Simulation summary

1. Bi4Po2O9Br2 (P4mm): r²SCAN+rVV10 volume 17.0 Å³/atom
2. Ce(IO₃)₂F₂ (Pna2₁, orthorhombic): DFT-r2SCAN volume 15.2 Å³/atom; vs experimental value: volume 14.69 Å³/atom (100 K, diffraction)
3. Y4AsP2 (Cmcm): DFT-r2SCAN volume 24.6 Å³/atom
4. cesium thallium zinc fluoride CsTlZnF₆ (Imma, orthorhombic): DFT-r2SCAN volume 17.9 Å³/atom
5. strontium iron nitride Sr₈Fe₃N₈ (C2/m, monoclinic): DFT-r2SCAN volume 18.8 Å³/atom; vs experimental value: volume 18.96 Å³/atom (295 K, diffraction)
6. Hf-Pd-Ag compound Hf₂PdAg₃ (P4mm, tetragonal): DFT-r2SCAN volume 18.0 Å³/atom
7. Ca-Pd-Sn compound Ca₃Pd₃Sn₈ (C2/m, monoclinic): DFT-r2SCAN volume 24.0 Å³/atom
8. IrAsTe (P2₁/c, monoclinic): DFT-r2SCAN volume 20.7 Å³/atom
9. Sr2Ag4Sb3As (P-4m2): r²SCAN+rVV10 volume 24.8 Å³/atom
10. Mg-Pd-Pt compound MgPdPt (Pm, monoclinic): DFT-r2SCAN volume 15.3 Å³/atom
11. bismuth zinc oxide Bi₂ZnO₄ (P4₂/mbc, tetragonal): DFT-r2SCAN volume 16.2 Å³/atom
12. Ca₂Co₂CP₂ (C2/m, monoclinic): DFT-r2SCAN volume 15.5 Å³/atom
13. cerium zirconium oxide CeZr₇O₁₆ (P1, triclinic): DFT-r2SCAN volume 12.2 Å³/atom
14. CoNi9Ga2 (P4/mmm): DFT-r2SCAN volume 10.9 Å³/atom
15. Ni-Ru-Rh compound Ni₂RuRh (I4̄m2, tetragonal): DFT-r2SCAN volume 12.1 Å³/atom
16. La-Sc-Zn compound LaSc₂Zn (Immm, orthorhombic): DFT-r2SCAN volume 25.3 Å³/atom